Computed values

[r2SCAN meta-GGA] CCaO5Te (Pbca): V/N = 12.8 A^3/atom; vs lab value: volume = 12.92 Å³/atom (diffraction)
[r2SCAN meta-GGA] Al2Ca3P4 (C2/c): V/N = 22.3 A^3/atom
[r²SCAN+U] BiMnO5V (P-1): V/N = 14.1 A^3/atom
[r²SCAN+rVV10] BiMo2O10 (P2_1/m): V/N = 14.1 A^3/atom; vs lab value: volume = 14.95 Å³/atom (diffraction)
[r2SCAN meta-GGA] CoNi2Sc4 (I4/mmm): V/N = 17.0 A^3/atom
[r2SCAN meta-GGA] InNi2O6Sb (R3): V/N = 11.0 A^3/atom
[r2SCAN meta-GGA] AsCV2 MAX phase: V/N = 11.8 A^3/atom
[GGA-PBEsol] Co3Ga2V3 (Pn-3m): V/N = 11.8 A^3/atom
[r2SCAN meta-GGA] tetragonal tungsten bronze Ba3O15Ta5: V/N = 13.8 A^3/atom
[r2SCAN meta-GGA] NbCoB2 (Pnma), no spin: V/N = 9.5 A^3/atom; vs lab value: NbCoB2 (Pnma): volume = 9.72 Å³/atom (diffraction)
[r2SCAN meta-GGA] Zn2Sn2As3P (C2): V/N = 24.6 A^3/atom
[r2SCAN meta-GGA] Mn2PbRh (I-4m2): V/N = 16.6 A^3/atom
[r2SCAN meta-GGA] Ca5Mn3O24Ti5Y3 (P1): V/N = 11.2 A^3/atom
[r2SCAN meta-GGA] MnP-type cobalt monophosphide: V/N = 11.3 A^3/atom; vs lab value: volume = 11.66 Å³/atom (diffraction)
[r2SCAN meta-GGA] Ba4O18Sb3Sr2Y3 (P1): V/N = 14.7 A^3/atom
[GGA-PBEsol] Ti6InBi (Pm-3): V/N = 17.7 A^3/atom
[r²SCAN+rVV10] Mg2Cd2TeSe3 (C2): V/N = 28.7 A^3/atom
[r²SCAN+U+rVV10] ferrous oxide (C2/c): V/N = 10.2 A^3/atom; vs lab value: FeO (R-3m): volume = 10.07 Å³/atom (8 K, diffraction)
[r²SCAN+U] Fe2O10P3 (P2_1/m): V/N = 11.6 A^3/atom
[r2SCAN meta-GGA] double perovskite O6SbScSr2 (P2_1/c): V/N = 13.0 A^3/atom
[HSE06 hybrid DFT] O7S3Si2Tm4 (I4_1/amd): V/N = 13.9 A^3/atom; vs lab value: volume = 14.05 Å³/atom (diffraction)
[r2SCAN meta-GGA] Pd3B (Pnma): V/N = 12.7 A^3/atom; vs lab value: volume = 12.49 Å³/atom (diffraction)
[r2SCAN meta-GGA] Au2GaBO4 (I-4): V/N = 11.5 A^3/atom
[r2SCAN meta-GGA] mercury(II) molybdate (C2/c): V/N = 13.8 A^3/atom; vs lab value: volume = 13.58 Å³/atom (diffraction)